1. CaSnAs2 in I-42d: DFT-PBE volume per atom 31 Å3/atom
2. UIrPN in P4/nmm: DFT-r2SCAN volume per atom 16 Å3/atom
3. monoclinic LaPt2Ge2 in P21/c: DFT-r2SCAN volume per atom 20 Å3/atom
4. AgYTe2 in P-3m1: r2SCAN+rVV10 volume per atom 28 Å3/atom
5. Ir6Ga2B in Fm-3m: DFT-r2SCAN volume per atom 14 Å3/atom
6. Sr2CrRhO6 in Cmc21: r2SCAN+U volume per atom 12 Å3/atom
7. BaAuP in P-6m2: DFT-r2SCAN volume per atom 26 Å3/atom
8. CdAs2O6 in P-31m: DFT-PBE volume per atom 12 Å3/atom; vs experiment: volume = 10.91 Å³/atom (293 K, diffraction)